Computed values

Crystal  Space group  System  observed  Functional  Remark  Result
rhombohedral WS2  -  pressure: 1 GPa  WS2 (3R, R3m) at ambient pressure: smallest direct gap = 2.06 eV (77 K, A exciton transition energy, exciton binding not added)  r2SCAN+rVV10  -  calculated smallest direct gap 2.014 eV
AgGaTe2  I-42d  [110] axis strained uniaxially by -2.25%  unstrained AgGaTe2 (I-42d): volume = 29.51 Å³/atom (diffraction)  MACE-MPA-0 (machine-learned potential)  -  volume 31.5 Å³/atom
BaSr5Si2O10  Fmm2  under biaxial strain of -1.2% in the (001) plane  -  evGW@r2SCAN  -  calculated band gap 6.15 eV
Mg2PbSiSb4  I-4  +0.8% biaxial strain in the (001) plane  -  HSE12  -  calculated smallest direct gap 1.049 eV; energy relative to the unstrained cell 0.690 meV/atom; mean in-plane stress, positive in tension 0.424 GPa
ordered Mg0.75Hg0.25Se  P-43m  under biaxial strain of +2.4% in the (111) plane  -  TASK  -  calculated band gap 2.34 eV
HfSnS2Se2  Cm  -  -  r2SCAN+D3(BJ)  -  density of states within about 0.4 eV of the Fermi level 0.145 states/eV per atom; highest zone-centre vibration of the computed cell 317.5 cm⁻¹
half-Heusler TiCoAs  F-43m  -  -  r²SCAN  -  Poisson's ratio (Hill average) 0.264; longitudinal speed of sound in a polycrystal 6.673 km/s; transverse speed of sound in a polycrystal 3.780 km/s; elastic Debye temperature 514.6 K
La2PtAl  Amm2  -  -  AM05  doubtful: it includes the strain energy of another functional's geometry  formation energy -0.67 eV/atom
Ta2NbRh  P4/mmm  -  -  HSE06  -  density of states within about 0.2 eV of the Fermi level 0.517 states/eV per atom; mean Fermi velocity 4.848 10⁵ m/s
LuPdCuSn  F-43m  -  -  HSE12s  -  volume 18.3 Å³/atom
CaCuAl  P-6m2  -  -  PET-OMat-S (machine-learned potential)  doubtful: it relaxed to a cell whose proportions differ from the given one's by over 8%  shear modulus (Hill average) 23.32 GPa; Young's modulus (Hill average) 60.47 GPa; energy relative to the P-62m structure 49.51 meV/atom; Poisson's ratio (Hill average) 0.296; longitudinal speed of sound in a polycrystal 4.847 km/s; transverse speed of sound in a polycrystal 2.608 km/s
ZrGeO4  Cmmm  [100] axis strained uniaxially by -2.25%  -  r²SCAN  -  longest distance from O to its first shell of neighbours 2.114 Å; mean transverse strain 0.543 %